First-principles data

| compound | symmetry | case | theory | remark | result | expt. |
|---|---|---|---|---|---|---|
| Pb2CaF6 | Immm | - | r2SCAN | - | ΔEf -3.10 eV per atom | - |
| AlZnTi3 | Cmmm | - | r2SCAN | - | ΔEf -0.30 eV per atom | - |
| SmLiSe2 | R-3m | - | DD-RSH-CAM | 4f levels left out | calculated smallest vertical gap relative to the band gap Eg, both from DD-RSH-CAM 1.17 eV | - |
| Zr7O9F10 | Pbam | - | r²SCAN+rVV10 | - | lowest optic-mode frequency ω_opt,min -121 cm-1; top of the phonon spectrum at Γ with the LO–TO correction applied 888 cm-1 | - |
| TlSc2C | R-3m | - | r2SCAN | - | magnetic moment per atom 0.00 μ_B/atom | - |
| trigonal yttrium oxide fluoride | - | temperature: 300, grain: 20 | Boltzmann equation in r²SCAN | - | lattice thermal conductivity (κxx + κyy + κzz)/3 at 300 K (r2SCAN, BTE) 7.58 W/(m·K); smallest eigenvalue of the κL tensor at 300 K (r2SCAN-BTE) 5.84 W/(m·K); lattice thermal conductivity anisotropy ratio κ_max/κ_min at 300 K (BTE, r2SCAN) 1.45; ⟨Γ/ω⟩ (phonon BTE, r2SCAN, 300 K) 2.6 %; off-diagonal share of the lattice thermal conductivity at 300 K from r2SCAN Boltzmann transport 5 %; κL (r2SCAN, T = 300 K, grain size 20 nm) 3.9 W/(m·K) | - |
| Li3VO4 (trilithium vanadate) | P-43m | - | HSE06 | - | calculated band gap 5.55 eV | Li3VO4 (Pmn21): optical gap 3.87 eV (single crystal, UV-visible transmission edge) |
| AuScSi | F-43m | - | r2SCAN | - | ΔEf -0.73 eV per atom | - |
| ScLaS3 | Pnma | - | r²SCAN+rVV10 | - | ΔEf -2.42 eV per atom | - |
| BaSrMg4 | P63mc | wavelength: 633, thickness: 10 | PBE | - | chroma C* 1; fraction of incident solar radiation absorbed by a flat surface 28 %; daylight transmittance at a film thickness of 10 nm 38 %; width of the spectral range with hyperbolic behavior 0.00 eV; ΔR between polarizations at 633 nm 5 points | - |
| LiSi2N3 | Cmc21 | - | r2SCAN | - | largest principal effective mass of holes 5.40 mₑ; splitting between the top two valence bands at the VBM 0.11 eV; smallest vertical gap to the next band up among states near the conduction band edge 0.09 eV; minimum VB1–VB2 splitting over states near the VBM 0.00 eV | - |
| Sr(SCN)2 (strontium thiocyanate) | Immm | - | r2SCAN | - | magnetic moment per atom 0.00 μ_B/atom | - |
| CeTh2O6 | I4/mmm | - | r2SCAN | - | V/N 14.2 Å³ per atom | - |
| CsV3O12Te2 | P63 | - | r2SCAN | without LO-TO splitting | highest-frequency Γ mode without LO–TO splitting 964 cm-1 | - |
| Ca3Co4Ge4 | I-43m | - | r2SCAN | - | ΔEf -0.44 eV per atom | - |
| O3-sodium titanium disulfide | - | - | PBE | - | V/N 18.4 Å³ per atom | volume 17.87 Å³/atom (diffraction) |
| Cu4Na3Se4 | P2/m | - | r²SCAN+rVV10, for the best-conducting or the mean polarisation | - | lowest plasmon energy for the electric field along the most conductive direction or averaged over directions 1.60 eV | - |
| sulvanite copper niobium sulfide | P-43m | - | r²SCAN+rVV10 | - | magnetic moment per atom 0.00 μ_B/atom | - |
| Sn2TeSe | Pmn21 | - | r2SCAN | - | calculated Kane energy at the minimum direct band gap 0.38 eV | - |
| In3Th | Pm-3m | - | r2SCAN | - | phonon-limited resistivity at 300 K along the most conductive direction (r2SCAN) 9.44 μΩ cm; ρ_max/ρ_min over crystal directions in r2SCAN 1; ρph(77 K) from Ziman's formula with r2SCAN 1.98 μΩ cm; phonon-limited (1/ρ)(dρ/dT) at T = 300 K from r2SCAN 0.34 % per K; τ_Drude (300 K, r2SCAN) 12.3 fs; r2SCAN plasma frequency 6.50 eV | - |
| L12 ZrRh3 | Pm-3m | - | r2SCAN | - | 300 K resistivity of 8-nm-wide square nanowires calculated with the r²SCAN functional 19.4 μΩ cm | - |
| LaSrBr5 | P63/m | - | r2SCAN | - | magnetic moment per atom 0.00 μ_B/atom | - |
| ZnC5 | P-3m1 | - | r²SCAN+rVV10, from the optical spectrum | - | free-carrier plasma energy 3.82 eV | - |
| Hf2PS | P-6m2 | - | PBEsol | - | density 10.10 g/cm3; DOS at the Fermi level 0.78 per eV per atom | - |